We ran DFT (r2SCAN) on NaSrCaGeN₃ (C2/c) and found that its enthalpy of formation is -0.59 eV atom⁻¹.

When KAgS (Pnma) is calculated with r2SCAN+rVV10, the enthalpy of formation is -0.77 eV atom⁻¹.

When HfMnFe₂Co₄ (I4/mmm) is calculated with DFT (r2SCAN), the enthalpy of formation is -0.26 eV atom⁻¹.

We ran r2SCAN+rVV10 on In₂SnTe₃ (Immm) and found that its enthalpy of formation is -0.34 eV atom⁻¹.

When ZnIn₅O₈ (F4̄3m) is calculated with r2SCAN+rVV10, the enthalpy of formation is -1.76 eV atom⁻¹.

When Ta3WNi4B4 (Pm) is calculated with DFT (r2SCAN), the enthalpy of formation is -0.60 eV atom⁻¹.

We ran hybrid DFT (HSE06) on Y3O2NS (P63/mmc) and found that its enthalpy of formation is -2.83 eV atom⁻¹.

When Rb₂HgGe (Cmcm) is calculated with r2SCAN+rVV10, the enthalpy of formation is -0.23 eV atom⁻¹.

We ran r2SCANh on CdGa₁₂P₁₂S (R3) and found that its enthalpy of formation is -0.54 eV atom⁻¹.

When delafossite CuFeO2 (R-3m) is calculated with r2SCAN+U, the enthalpy of formation is -1.27 eV atom⁻¹. In experiments on it, the formation enthalpy is -512.9 kJ/mol, or -1.329 eV/atom (298 K, Kubaschewski's thermochemical tables).

When BaSnSeS₂ (Pnma) is calculated with HSE06+D3, the enthalpy of formation is -1.35 eV atom⁻¹.

When BaTaN2 (P4/nmm) is calculated with DFT (PBEsol), the enthalpy of formation is -1.10 eV atom⁻¹.

When CaZnTi₂O₆ (P4₂mc) is calculated with r2SCANh, the enthalpy of formation is -3.07 eV atom⁻¹.

When AgTcO4 (I41/amd) is calculated with r2SCAN+rVV10, the enthalpy of formation is -1.20 eV atom⁻¹.

When GaAl₄As₅ (Cmc2₁) is calculated with r2SCAN+rVV10, the enthalpy of formation is -0.56 eV atom⁻¹.

We ran hybrid DFT (HSE06) on BaLaSbTe (R3m) and found that its enthalpy of formation is -1.70 eV atom⁻¹.

When Pb₂Bi (P3̄m1) is calculated with optB86b-vdW, the enthalpy of formation is 0.04 eV atom⁻¹.

We ran DFT (r2SCAN) on NaSmCoTaO₆ (Pmn2₁) and found that its enthalpy of formation is -2.71 eV atom⁻¹.

When SrLaTiTaO4N2 (P21) is calculated with hybrid DFT (HSE06), the enthalpy of formation is -2.65 eV atom⁻¹.

We ran DFT (r2SCAN) on Cu₃Mg₄Hg₄Ga₃Te₁₄ (C222) and found that its enthalpy of formation is -0.48 eV atom⁻¹.

We ran r2SCAN+U on Bi₂NiMnO₆ (P2₁/c) and found that its enthalpy of formation is -1.50 eV atom⁻¹.

When CrGe2 (I4/mmm) (no spin) is calculated with DFT (r2SCAN), the enthalpy of formation is 0.21 eV atom⁻¹.

When InCl (Cmcm) is calculated with DFT (r2SCAN), the enthalpy of formation is -0.98 eV atom⁻¹. Experimentally, InCl (P213) has a formation enthalpy of -44.5 kcal/mol (298 K).

We ran DFT (r2SCAN) on Ce₃Be₃Al₂O₁₂ (Ia3̄d) and found that its enthalpy of formation is -3.29 eV atom⁻¹.